pyrite-type GeO$_2$ was studied in MS1, where its volume equals 9 Å³ per atom. Measurements on GeO2 (P42/mnm) find a volume of 9.23 Å³/atom (diffraction). In3S2 (C2/m) was studied in HSE06, where its volume equals 25 Å³ per atom. HgB$_2$C$_8$As$_8$ (P-3m1) was studied in rVV10, where its volume equals 26 Å³ per atom. Y3Cu3SiGe2 (P-62m) was studied in PET-OMat-S (machine-learned potential), where its volume equals 19 Å³ per atom. Within HSE06, ordered Zn$_{0.2}$Cd$_{0.8}$Se (I-4) is found to have a volume of 28 Å³ per atom. Within PET-OMat-S+D3(BJ) (machine-learned potential), CuSiO$_3$ (Pmma) (under uniaxial strain of -1.5% in the [010] direction) (remark: not the ground state) is found to have a volume of 11 Å³ per atom. In experiments on unstrained CuSiO3 (R-3), the volume is 15.50 Å³/atom (diffraction). Within PBEsol, Ga$_4$PBi$_2$Sb (R3m) is found to have a volume of 28 Å³ per atom. Nb$_2$C (P4$_2$/mnm) was studied in r2SCAN, where its volume equals 14 Å³ per atom. Within r2SCAN-L, YRh$_2$NiB (P4/mmm) (under uniaxial strain of -1% in the [100] direction) is found to have a volume of 14 Å³ per atom. Ca$_2$CdZnSe$_2$S$_2$ (C2) was studied in vdW-DF, where its volume equals 31 Å³ per atom. ScAuO$_3$ (Cmmm) was studied in r2SCAN, where its volume equals 13 Å³ per atom. LiBaSH (P4/nmm) was studied in MACE-MPA-0 (machine-learned potential), where its volume equals 22 Å³ per atom. Within r2SCAN, ZrHfRu2 (Fm-3m) is found to have a volume of 17 Å³ per atom. Ca3W2N6 (I4/mmm) (-2.4% biaxial strain in the (001) plane) was studied in PET-MAD-S 1.6 (machine-learned potential), where its volume equals 13 Å³ per atom. Within MACE-MPA-0 (machine-learned potential), LaPdIn2Si (Imm2) is found to have a volume of 23 Å³ per atom. Ca$_2$SiSe$_4$ (Ama2) was studied in PBEsol, where its volume equals 25 Å³ per atom. Within rVV10, SrClI (Pnma) is found to have a volume of 31 Å³ per atom. LaTlSeTe (R3m) was studied in r2SCAN, where its volume equals 35 Å³ per atom. RbP$_3$ (I4/mcm) was studied in PBEsol, where its volume equals 32 Å³ per atom. Ba$_2$CN$_2$BrI (Cm) (pressurized to 3 GPa) was studied in r2SCAN, where its volume equals 26 Å³ per atom. TaInS2 (P-6m2) (+1.2% uniaxial strain along [0001]) was studied in HSE06, where its volume equals 21 Å³ per atom. LiBC$_4$N$_4$ (P-43m) was studied in PBEsol, where its volume equals 17 Å³ per atom. Within PET-OMat-S (machine-learned potential), Y$_6$Zn$_3$AlGa$_2$ (Immm) (under uniaxial strain of +3.6% in the [001] direction) is found to have a volume of 23 Å³ per atom. MnCoSi$_4$ (P4/mmm) was studied in r2SCAN, where its volume equals 13 Å³ per atom. Ba$_4$Sn$_2$SeS$_7$ (P1) was studied in PBEsol, where its volume equals 29 Å³ per atom. ordered GeS$_{0.5}$Se$_{1.5}$ (Cm) ((001) biaxial strain, ε = -1.2%) was studied in rVV10, where its volume equals 28 Å³ per atom. MgTe (F-43m) (+1.6% biaxial strain in the (001) plane) was studied in r2SCAN, where its volume equals 34 Å³ per atom. Experiment gives unstrained MgTe (P63mc) a volume of 32.42 Å³/atom (diffraction). CoPd$_7$ (Fm-3m) was studied in SOGGA, where its volume equals 14 Å³ per atom. RuIr$_3$ (Pmmm) was studied in r2SCAN, where its volume equals 14 Å³ per atom. Within MS0, TaW$_2$Ru (C2/m) is found to have a volume of 16 Å³ per atom. Mg$_2$LaZn$_2$ (I4/mmm) ((110) biaxial strain, ε = -1%) was studied in TM (remark: doubtful: the cell isn't fully relaxed), where its volume equals 22 Å³ per atom. Within AM05, SrRh$_2$B$_2$N (I4/mmm) is found to have a volume of 12 Å³ per atom.